{"formula": "HfZrMoTe6", "sg": "P3m1", "xc": "rVV10", "c33 [GPa]": 45.55, "c44 [GPa]": 18.95, "isotropic Poisson ratio (VRH)": 0.238}
{"formula": "V5Pb", "sg": "Cmmm", "xc": "r2SCAN", "E_form [eV atom⁻¹]": 0.12}
{"formula": "PbCrF6", "sg": "R-3m", "xc": "LDA", "net magnetization [μB/atom]": 0.25}
{"formula": "MgZn5CdO7", "sg": "Cm", "xc": "MACE-MPA-0 (machine-learned potential)", "remark": "without LO-TO splitting", "highest phonon wavenumber at q = 0 (without LO–TO splitting) [cm-1]": 542}
{"formula": "Bi2Si2O7", "sg": "C2/m", "xc": "B3PW91", "computed minimum vertical band gap [eV]": 3.940}
{"formula": "SrPdF6", "sg": "Fm-3m", "xc": "HSEsol", "remark": "doubtful", "effective mass of electrons [m_e]": 1.50}
{"formula": "2H-tungsten diselenide", "case": "at 4.5 GPa", "experimental value": "WSe2 (P63/mmc) at ambient pressure: volume 20.15 Å³/atom (diffraction)", "xc": "LDA", "V/N [A^3/atom]": 18.2}
{"formula": "Ti2HfC", "sg": "P6_3/mmc", "case": "lattice parameters set to Ti2AlC values", "xc": "HSE06", "near-Fermi-level density of states (DOS, window half-width ≈ 0.2 eV) [states/eV per atom]": 0.434}
{"formula": "K2CaHfS4", "sg": "P2/m", "xc": "BEEF-vdW", "orientationally averaged effective hole mass (harmonic average) [m_e]": 0.630, "Hill shear modulus [GPa]": 28.35, "Hill-averaged Young's modulus [GPa]": 69.74, "isotropic Poisson ratio (VRH)": 0.230, "vL (polycrystal) [km/s]": 4.811}
{"formula": "Y4Au3Li", "sg": "P4/mmm", "case": "biaxial ε∥ = -1.2%, (001) plane", "xc": "PET-OMat-S (machine-learned potential)", "remark": "without LO-TO splitting", "highest phonon wavenumber at q = 0 (without LO–TO splitting) [cm-1]": 316}
{"formula": "chalcopyrite zinc germanium arsenide", "case": "biaxial ε∥ = +1.2%, (110) plane", "xc": "LDA", "E_strain [meV atom⁻¹]": 2.909, "average in-plane stress (tensile positive) [GPa]": 1.815}
{"formula": "Al2Sc3N5", "sg": "C2/m", "xc": "HSE06", "average of the 6 shortest interatomic distances from the Al site [Å]": 2.117}